First-principles data

formula  space group  system  method  remark  result  experimental value
VSSe  -  atomically thin sheet  LDA  -  electronic density of states near the Fermi level (within about 0.2 eV) 0.770 states/eV per atom; max. atomic spin moment ms 0.001 μB  -
Ti4CN3  R-3m  +1.5% biaxial strain in the (0001) plane  PET-OMAD-S (machine-learned potential)  -  cell volume per atom 10 Å^3/atom  -
AgIn3  I4/mmm  -1% biaxial strain in the (001) plane  PBEsol  -  cell volume per atom 22 Å^3/atom  -
luzonite-type AlGa3As4  -  at 6 GPa  GW (G0W0 from PBE)  -  calculated E_gap 1.6 eV  Ga0.75Al0.25As (alloy, F-43m): band gap 1.81 eV (film, 300 K, direct, reflectivity)
Al2Cu5Ag  Amm2  -  SevenNet-l3i5 (machine-learned potential)  -  ΔEf -0.1 eV atom⁻¹  -
AlInTe3  Cm  -  r2SCAN+D4  doubtful: it includes the strain energy of another functional's geometry  ΔEf -0.4 eV atom⁻¹  -
Ga4TeSe2S  P3m1  -  HSE06  -  calculated direct gap Eg,dir 1.349 eV  -
Al2NbTi3C2  P3m1  -  LDA  -  electronic density of states near the Fermi level (within about 0.4 eV) 0.369 states/eV per atom  -
Cu3NbSe2S2  Cmm2  -  PBEsol  -  directionally averaged hole effective mass (harmonic mean) 0.608 m₀  -
Ge5SiN8  R-3m  -  r2SCAN  -  cell volume per atom 10 Å^3/atom  -
K3ClI2  P-3m1  -  r2SCAN  -  low-frequency dielectric constant 5  -
TiNbPb2O6  R3m  -  vdW-DF-C09  doubtful: it includes the strain energy of another functional's geometry  ΔEf -2.5 eV atom⁻¹  -
tin(IV) selenide  Ibam  +1.5% uniaxial strain along [100]  r2SCAN  -  calculated direct gap Eg,dir 1.810 eV  unstrained SnSe2 (CdI2 type (C6), P-3m1): smallest direct gap 1.62 eV (direct transition, optical absorption)
tungsten telluride  -  atomically thin sheet, +0.8% uniaxial strain in its plane, at right angles to a shortest lattice vector  HSE06@PBE  doubtful: the step to a band edge, which was taken from another method's bands, may not hold here  calculated direct gap Eg,dir 1.746 eV  -
NbScSr4S8  C2/m  -  MACE-MPA-0 (machine-learned potential)  without LO-TO splitting  ω_max(Γ) 392 cm^-1  -
SnZrHfSe6  -  atomically thin sheet, +3% biaxial strain in its plane  PBE  -  ionization potential 6.0 eV  -
Tl2SnPbI6  P4/mmm  -  PBEsol  -  directionally averaged hole effective mass (harmonic mean) 0.045 m₀  -
NiAs-type MnSb  P63/mmc  spins ferromagnetic  PBE  -  cell volume per atom 20 Å^3/atom  MnSb (P63/mmc): volume 21.57 Å³/atom (diffraction)
Ga2InAlO6  P-3m1  -  HSE06  -  calculated E_gap 3.9 eV  -
Al3Ga3Ni2Pt2  Pm  +3% biaxial strain in the (001) plane, other dimensions held  r2SCAN  -  electronic density of states near the Fermi level (within about 0.2 eV) 0.219 states/eV per atom  -
magnesium dibromide  P42/mnm  -  PBEsol  -  calculated direct gap Eg,dir 3.104 eV  MgBr2 (P-3m1): band gap 8.2 eV
AgPS3  C2/m  -  PBE  -  ΔEf -0.2 eV atom⁻¹  -
Ti3Ta3C4Si2  P3m1  +0.8% biaxial strain in the (0001) plane  PET-OMat-S (machine-learned potential)  -  cell volume per atom 13 Å^3/atom  -
SnTiSrBaO6  P42/mmc  -  r2SCAN0  doubtful: it includes the strain energy of another functional's geometry  energy relative to the I-4 ordering -4.681 meV per atom  -
TaHf3S6Se2  -  atomically thin sheet, +6% biaxial strain in its plane  PBE+rVV10L  -  WF 5.1 eV  -
MoWO6  P4cc  -2.4% biaxial strain in the (001) plane  PBEsol  doubtful  total energy per atom referenced to zero strain 8.121 meV per atom  -
LaTh  Pm-3m  -  PBEsol+U  -  cell volume per atom 32 Å^3/atom  -
indium(III) fluoride  Pm-3m  -3% biaxial strain in the (110) plane, other dimensions held  LDA  -  electron effective mass 0.42 m₀  -
HfZr2SiO8  Amm2  -  r2SCAN  doubtful: it includes the strain energy of another functional's geometry  ΔEf -3.3 eV atom⁻¹  -
IrRu5  R32  -1% uniaxial strain along [11-20]  vdW-DF-C09  -  cell volume per atom 13 Å^3/atom  -
HfTi3Si4  Pm  -  PBE  -  cell volume per atom 16 Å^3/atom  -
Mg8S7Se  P3m1  -  MACE-MPA-0 (machine-learned potential)  -  cell volume per atom 24 Å^3/atom  -